{"formula": "Ag₂HgSnS₃Se", "sg": "Cm, no. 8", "case": "[010] axis strained uniaxially by -1%", "xc": "PET-MAD-S 1.6 (machine-learned potential)", "lowest Γ-point phonon frequency excluding acoustic modes (imaginary reported as negative) [cm^-1]": 21.44}
{"formula": "MgPd₂Ga", "sg": "Cmcm, no. 63", "xc": "PET-OMat-S (machine-learned potential)", "lowest Γ-point phonon frequency excluding acoustic modes (imaginary reported as negative) [cm^-1]": 53.58}
{"formula": "MnZrF₆", "sg": "Fm3̄m, no. 225", "case": "in the MnTiF₆ lattice", "xc": "r²SCAN", "maximum local spin moment [Bohr magnetons]": 4.319}
{"formula": "NbPdZn₂", "sg": "P4/mmm, no. 123", "xc": "HSE06", "incompressibility [GPa]": 148}
{"formula": "ScNi₄Zn", "sg": "F4̄3m, no. 216", "xc": "N12", "V/N [Å3/atom]": 12}
{"formula": "PbCdSTe", "sg": "R3m", "xc": "HISS", "computed band gap Eg [eV]": 1.4}
{"formula": "In₂Al₂PSb₃", "sg": "Pmm2, no. 25", "xc": "r²SCAN", "V/N [Å3/atom]": 30}
{"formula": "TaMoAu₂", "sg": "Cmmm, no. 65", "xc": "r2SCAN-L", "V/N [Å3/atom]": 17}
{"formula": "CaInLaGa", "sg": "F4̄3m, no. 216", "xc": "PET-OMat-S (machine-learned potential)", "remark": "without LO-TO splitting", "highest optical phonon frequency at Γ [cm^-1]": 155}
{"formula": "Sb₂SnSe₅", "sg": "P1, no. 1", "case": "-2.4% (001) biaxial strain", "xc": "GW (G0W0@HSE06)", "computed smallest valence-to-conduction band gap at the same k-point [eV]": 2.556}
{"formula": "Rb2In2PbSn", "sg": "P4mm", "case": "+1.8% shear strain between [001] and [110]", "xc": "OFR2", "remark": "doubtful", "mean density of states in a window of roughly ±0.2 eV centred on EF [states/eV per atom]": 0.197}
{"formula": "Ga₇PSb₆", "sg": "I4̄m2, no. 119", "xc": "SevenNet-0 (machine-learned potential)", "ΔEf [eV per atom]": -0.2}
{"formula": "Pb2SnSTe2", "sg": "P3m1", "xc": "PBEsol", "remark": "doubtful: the gap is so narrow that the bands may be inverted", "hole eff. mass (directional harmonic avg.) [m0]": 0.080}
{"formula": "Ti₂PdTe₃Se₃", "sg": "R3, no. 146", "case": "in the PdPt₂Te₃Se₃ lattice", "xc": "revTPSS", "mean density of states in a window of roughly ±0.2 eV centred on EF [states/eV per atom]": 0.611}
{"formula": "Mn₃FeAl₄", "sg": "P4/mmm, no. 123", "xc": "LDA", "remark": "doubtful: it includes the strain energy of another functional's geometry", "ΔEf [eV per atom]": -0.2}
{"formula": "Ni3ZnAl2", "sg": "P4/mmm", "xc": "PBEsol", "basal-plane resistivity scaling figure of merit (ρ0λ) [10⁻¹⁶ Ω m²]": 7.284, "ρλ figure of merit for c-axis transport [10⁻¹⁶ Ω m²]": 8.055, "νH": 0.334}
{"formula": "Ti₆HfSiC₄", "sg": "P6̄m2, no. 187", "case": "in the Ti₆AlSiC₄ lattice", "xc": "r²SCAN", "bulk resistivity at room temperature [micro-ohm cm]": 34}
{"formula": "2H-WSe₂", "xc": "rVV10", "V/N [Å3/atom]": 21, "expt.": "volume 20.15 Å³/atom (diffraction)"}
{"formula": "LiCl₂", "sg": "P1̄, no. 2", "xc": "r²SCAN", "remark": "doubtful; without LO-TO splitting", "highest optical phonon frequency at Γ [cm^-1]": 490}
{"formula": "Sr₂AgAu₄Sb₃", "sg": "P4̄m2, no. 115", "xc": "vdW-DF-cx", "mean density of states in a window of roughly ±0.2 eV centred on EF [states/eV per atom]": 0.321}
{"formula": "KSeO₂F", "sg": "P2₁/m, no. 11", "case": "uniaxial strain ∥ [100]: +1.6%, transverse dimensions constant", "xc": "PBEsol", "remark": "without LO-TO splitting", "highest optical phonon frequency at Γ [cm^-1]": 879}
{"formula": "BaCrF₆", "sg": "R3̄m, no. 166", "case": "pressure: 12 GPa", "xc": "r2SCAN+rVV10", "magnetization M [μB per atom]": 0.2}
{"formula": "In3Al2SbSe6", "sg": "C2/m", "xc": "r²SCAN", "density [g/cm³]": 5.474, "⟨dNN⟩ [Å]": 2.760, "lattice parameter a [Å]": 6.773, "cell length b [Å]": 11.63, "c lattice constant [Å]": 7.968, "∠(a, c) of the conventional cell [degrees]": 106.1}
{"formula": "Mg₆Ga₃Si₂Ge", "sg": "C2, no. 5", "xc": "WC", "remark": "doubtful: it includes the strain energy of another functional's geometry", "ΔH_mix relative to Mg₂GaSi (Amm2) and Mg₂GaGe (Amm2) [meV atom⁻¹]": 0.251}
{"formula": "ordered Mg₀.₅Zn₀.₅S", "sg": "P3m1, no. 156", "case": "[11̄00] axis strained uniaxially by +2%", "xc": "r²SCAN", "remark": "without LO-TO splitting", "highest optical phonon frequency at Γ [cm^-1]": 366}
{"formula": "Pt2S2SeTe", "sg": "Pm", "case": "+2.25% shear strain between [010] and [100]", "xc": "r2SCAN+D3(BJ)", "⟨dNN⟩ [Å]": 2.478, "minimum first-shell distance around S [Å]": 2.435, "distance from S to its farthest first-shell neighbor [Å]": 2.480}
{"formula": "α-SnSe", "sg": "Pnma, no. 62", "case": "+6.75% [010]/[100] shear strain", "xc": "r2SCAN+rVV10", "⟨dNN⟩ [Å]": 2.748, "minimum first-shell distance around Se [Å]": 2.748, "distance from Se to its farthest first-shell neighbor [Å]": 2.776}
{"formula": "BaMgS2O8", "sg": "R-3", "case": "+1.2% biaxial strain in the (10-10) plane", "xc": "HSE06+BSE", "Eb (lowest direct exciton) [eV]": 1.145, "EX (lowest bright state) [eV]": 6.960, "index of refraction at 589 nm (excitons included)": 1.705}
{"formula": "Sr₂RuH₆", "sg": "Fm3̄m, no. 225", "case": "+3% (001) biaxial strain", "xc": "PET-MAD-S 1.6+D3(BJ) (machine-learned potential)", "V/N [Å3/atom]": 12, "expt.": "unstrained Sr2RuH6 (Fm-3m): volume 12.19 Å³/atom (diffraction)"}
{"formula": "AgHg₂AlTe₄", "sg": "I4̄2m, no. 121", "xc": "r²SCAN", "remark": "without LO-TO splitting", "highest optical phonon frequency at Γ [cm^-1]": 295}
{"formula": "Ta₈AlGaGe₂", "sg": "P422, no. 89", "case": "under biaxial strain of +2.4% in the (001) plane, other dimensions fixed", "xc": "r²SCAN", "computed band gap Eg [eV]": 0.0}
{"formula": "ordered AlP₀.₄As₀.₆", "sg": "I4̄m2, no. 119", "case": "pressure: 3 GPa", "xc": "r²SCAN", "computed smallest valence-to-conduction band gap at the same k-point [eV]": 1.843}